formula, symmetry, case, functional, remark, result, expt.
Sr4HfTiZr2O12, P4/m, -, DFT (PBEsol), -, average electron effective mass 0.74 m0, -
B1 SrSe, -, "sulfur on the selenium site, 1-in-16 replacement", vdW-DF-C09, doubtful: it includes the strain energy of another functional's geometry, substitution energy E_sub -0.3 eV, -
Ta2O5 (010), Cmmm, film thickness 19.7 Å, PBE0@PBE, -, calculated E_g (direct) 4.441 eV, "bulk Ta2O5 (Amm2): band gap = 4.0 eV (powder, diffuse reflectance)"
ZrTa2Si6, C222, -, r2SCAN meta-GGA, -, density of electronic states g(E) within roughly 0.2 eV on either side of the Fermi level 0.214 states/eV per atom, -
CO2, P6222, -, DFT (PBEsol), -, volume 8 Å^3/atom, "CO2 (Pa-3): volume = 14.82 Å³/atom (150 K, diffraction)"
Pd2Au3, C2/m, -, EAM (force field), -, lowest zone-center optical phonon frequency (negative if imaginary) 65.68 cm^-1, -
Hf7ZrC4N4, Fmm2, -, DFT (PBEsol), -, cell length a 6.457 Å; unit-cell parameter b 9.090 Å; c 12.92 Å, -
Al3NPAs, Imm2, "neutral arsenic self-interstitial, calculated in a cell of 30 atoms", r2SCAN meta-GGA, -, calculated widest gap in the density of states around E_F 0.490 eV; calculated energy gap between occupied and unoccupied states 0.390 eV, -
VNbCN, P3m1, "(11-20) surface, 5.8 Å film", PET-OMat-S (machine-learned potential), -, specific surface energy 2.5 J m⁻², -
BaSrTi2O6, R3m, "neutral vacant titanium site (site 2 of 2), 30-atom cell, chemical potentials of the pure elements", PET-OMat-S (machine-learned potential), -, E_f 13.6 eV, -
BiSb3S2Te4, P1, "neutral Te-on-Sb antisite (site 2 of 3), 30-atom cell, from the pure elements", DFT-LDA, -, E_f 0.8 eV, -
kyanite (Al2SiO5), P-1, "neutral vacant silicon site (site 1 of 2), calculated in a cell of 32 atoms", DFT (PBEsol), -, calculated widest gap in the density of states around E_F 4.394 eV; calculated energy gap between occupied and unoccupied states 0.123 eV, "undoped Al2SiO5 (kyanite, P-1): band gap = 9.4 eV (300 K, normal-incidence specular reflectance)"
HfVO4 (010), Cmmm, film thickness 9.9 Å, HSEsol, -, net spin moment 0.2 Bohr magnetons per atom, -
LiBiO3, R-3c, -, DFT-LDA, -, volume 12 Å^3/atom, -
CdSiCl6, R3, -, DFT-LDA, -, average electron effective mass 0.60 m0, -
fcc Li (110), -, film thickness 6.1 Å, DFT (PBEsol), -, specific surface energy 0.6 J m⁻², -
CaHCl (11-20), P63/mmc, film thickness 3.8 Å, PBE+D3(BJ), -, calculated E_g (direct) 3.080 eV, -
NbReSi (10-10), P-62m, film thickness 11.9 Å, DFT (PBE), -, WF 4.5 eV, -
FeNiTe2 (11-20), P-3m1, film thickness 7.8 Å, DFT (PBEsol), doubtful, WF 4.3 eV, -
HfGeO4, P21/m, -, DFT-LDA, doubtful, calculated bandgap 3.6 eV, -
Si5C3Sn2, Imm2, -, PET-MAD-S 1.6 (machine-learned potential), -, formation energy from the elements 0.7 eV per atom, -
BiSbSeTe2, R3m, "two-dimensional crystal, 1-layer-thick film", PBE+D3(BJ), doubtful, ionisation energy 5.0 eV, -
YSc (11-20), P-6m2, film thickness 10.3 Å, DFT (PBE), doubtful: it includes the strain energy of another functional's geometry, specific surface energy 1.1 J m⁻², -
InAlN2 (11-20), P3m1, film thickness 9.9 Å, HSE06@PBE, -, calculated bandgap 2.1 eV, "Al0.5In0.5N (alloy, wurtzite, P63mc): optical gap = 2.56 eV (film, sputtered on sapphire, degenerate n-type 10^20-10^21 cm-3, Burstein-Moss shifted)"